crystal	symmetry	case	functional	remark	result	lab value
Zr2SnGeO8	Cmmm, #65	-	DSH	-	calculated minimum direct band gap 4.480 eV	-
V5Ni	Cmmm, #65	at 1.5 GPa	rev-vdW-DF2	-	N(E) within ~0.2 eV of EF 1.241 states/eV per atom	-
ZrVCu	Imma, #74	on the lattice of ZrVIr	DFT (PBEsol)	-	net spin moment 0.14 μB/atom	-
HfZr2C	C2/c, #15	-	MACE-MPA-0 (machine-learned potential)	-	average volume per atom 18.6 Å³ per atom	-
LuCuO2	R-3m, #166	-	DFT (PBEsol)	without LO-TO splitting	ω_max(Γ) 685 cm-1	-
BaZrAg	P4/nmm, #129	-	BLYP	doubtful: it relaxed to a cell whose proportions differ from the given one's by over 8%	formation enthalpy -0.04 eV/atom	-
Mg6NbV2Pb3	C2/m, #12	-	r2SCAN meta-GGA	-	average volume per atom 20.6 Å³ per atom	-
Cs2CdO2	I4/mmm	-	DFT (PBEsol)	-	incompressibility 25 GPa	-
LaZnCd	P63/mmc, #194	-	HSE06 hybrid DFT	-	formation enthalpy -0.38 eV/atom	-
PdIr7Si4	I-42m, #121	-	PET-OMat-S (machine-learned potential)	without LO-TO splitting	ω_max(Γ) 371 cm-1	-
Zn2Cu	P4/nmm, #129	-	OFR2	-	average volume per atom 12.9 Å³ per atom	-
Ruddlesden–Popper Cs2CdCl4	I4/mmm	-	BEEF-vdW	-	average volume per atom 36.3 Å³ per atom	volume = 33.36 Å³/atom (diffraction)
Ti3Te	P63/mmc, #194	-	DFT (PBEsol)	-	N(E) within ~0.2 eV of EF 1.303 states/eV per atom; structural energy difference relative to the Pm-3n form 85.69 meV/atom	-
LuCuAl	P63/mmc, #194	-	DFT (PBEsol)	-	formation enthalpy -0.38 eV/atom	-
TaNi2Si3	P-4m2, #115	-	SevenNet-l3i5 (machine-learned potential)	-	formation enthalpy -0.38 eV/atom	-
MgAu2Al	Fm-3m	-	SCAN	-	N(E) within ~0.2 eV of EF 0.248 states/eV per atom; avg. Fermi velocity vF 13.81 10⁵ m/s	-
YPdAu4	F-43m	-	r2SCAN-L	-	formation enthalpy -0.45 eV/atom	-
Ba2YAg5S6	C2/m, #12	+0.5% biaxial strain in the (010) plane	DFT (PBEsol)	-	lattice parameter a 13.77 angstrom; unit cell dimension b 4.117 angstrom; unit cell dimension c 11.02 angstrom; ρ 5.840 g/cc; average nearest-neighbor distance 2.598 angstrom; smallest first-neighbour distance of sulfur 2.377 angstrom	Ba2YAg5S6 (C2/m): a = 14.02, b = 4.18, c = 11.28 Å (295 K, Weissenberg X-ray photography, on the paper's own axes)
InAu2Sb	R-3m, #166	+1.6% uniaxial strain along [1-100]	r2SCAN+SOC	-	N(E) within ~0.2 eV of EF 0.433 states/eV per atom; avg. Fermi velocity vF 10.76 10⁵ m/s; strain energy 0.401 meV/atom; longitudinal stress in uniaxial tension (+) or compression (−) 0.385 GPa	-
AlIn2Se2O2	C2/m, #12	-	HSE06 hybrid DFT	without LO-TO splitting	ω_max(Γ) 616 cm-1	-
CH2N4	P1	-	PET-OMAD-S+D3(BJ) (machine-learned potential)	without LO-TO splitting	ω_max(Γ) 3156 cm-1	-
TaTiSi	Cmcm, #63	-	HSEsol+SOC	-	N(E) within ~0.2 eV of EF 0.558 states/eV per atom	-
KLi2LaAs2	C2/m, #12	-	DFT (PBEsol)	-	average volume per atom 24.0 Å³ per atom	-
SrCaAuBi	F-43m, #216	-	DFT (PBEsol)	doubtful: the gap is so narrow that the bands may be inverted	electron effective mass m* 0.56 m_0	-